Simulation summary

Q: What does MACE-MPA-0 (machine-learned potential) give for PbAlO2 (space group No. 194)?
A: The volume is 18.2 Å³/atom.

Experiment gives HfSiO4 (amorphous) a band gap of 6.0 eV.
Q: What does PBE0 give for hafnium(IV) silicate (space group No. 14)?
A: The calculated band gap is 5.48 eV.

When CuScO2 (P63/mmc) is measured, the volume is 12.78 Å³/atom (11 K, diffraction).
Q: What does DFT (LDA) give for 2H-copper scandium oxide?
A: The volume is 12.2 Å³/atom.

Task: estimate the WC result for shandite-type Sn2Co3S2 (spin-paired calculation).
Answer: density of states within about 0.4 eV of the Fermi level 0.574 states/eV per atom

Q: What does DFT-PBEsol give for GaSc2YN4 (space group No. 8) (at a pressure of 16 GPa)?
A: The lattice constant a is 10.24 Å, the lattice constant b is 3.120 Å, the lattice constant c is 5.493 Å, the density is 5.833 g/cm³, the mean distance to the nearest neighbour is 2.138 Å and the shortest distance from Sc to its first shell of neighbours is 2.127 Å.

Task: estimate the vdW-DF-C09 result for Al3NiRhIr (space group No. 156).
Answer: energy of formation -0.83 eV/atom

Task: estimate the DFT-r2SCAN result for VTaTiSi6 (space group No. 3) (+3% [010] uniaxial strain).
Answer: volume 14.0 Å³/atom

Task: estimate the DFT-PBE result for cubic perovskite NbBaO3 (space group No. 221) (at a pressure of 6 GPa).
Answer: calculated band gap 0.00 eV

Q: What does EAM (force field) give for CoAl2 (space group No. 164) (remark: doubtful: it relaxed to a cell whose proportions differ from the given one's by over 8%)?
A: The lowest optical phonon at the zone centre (negative if imaginary) is 98.86 cm⁻¹.

Q: What does PET-OMat-S (machine-learned potential) give for Co6NbTi (space group No. 123)?
A: The lowest optical phonon at the zone centre (negative if imaginary) is 156.7 cm⁻¹.

Task: estimate the DFT-PBE result for NiHfGe2Si2 (space group No. 22).
Answer: calculated band gap 0.00 eV

When unstrained NiSi (Pnma) is measured, the volume is 12.09 Å³/atom (diffraction).
Q: What does PET-OMat-S (machine-learned potential) give for NiSi (space group Pmmn) (-0.75% biaxial strain in the (001) plane)?
A: The volume is 11.4 Å³/atom.

Q: What does HSE06@PBE give for Cs2LiInCl6 (space group R-3m) (-0.8% biaxial strain in the (0001) plane)?
A: The calculated band gap is 4.74 eV.

Q: What does PBE+U give for Tl2NiC2O6 (space group R-3)?
A: The largest spin moment on one atom is 1.820 μB.

Q: What does DFT-r2SCAN give for In2Cu9Au (space group No. 65) (at a pressure of 6 GPa)?
A: The density of states within about 0.4 eV of the Fermi level is 0.288 states/eV per atom.

Q: What does DFT-PBEsol give for ordered PbZr0.5Ti0.5O3 (space group No. 99)?
A: The calculated smallest direct gap is 2.799 eV.